compound  space group  system  theory  cell volume per atom [Å³/atom]  observed
TaNbRu4Ir2  I4/mmm  -  r²SCAN  15  -
CuGe2Bi3  Imm2  -  r²SCAN  31  -
HfPt  No. 129  -  r²SCAN  19  HfPt (Pm-3m): volume 16.85 Å³/atom (diffraction)
Mg₂CdZnS₄  No. 160  -  LDA  17  -
Au₂GaAlO₄  No. 187  -  PET-OMAD-S+D3(BJ) (machine-learned potential)  11  -
aluminum niobate  No. 109  -  r²SCAN  10  -
Ni2AgZn  P4/mmm  -  r²SCAN  13  -
Rb₄AuI₃  No. 65  at 2 GPa  PBEsol  41  -
cesium hexachloroniobate(V)  No. 148  at 2 GPa  PET-MAD-S 1.6 (machine-learned potential)  26  -
Ba₄B₂O₆BrCl  No. 156  -  PBEsol  20  -
half-Heusler TiPtGe  No. 216  at 5 GPa  PBEsol  17  -
HfZrN  No. 31  -  SOGGA  15  -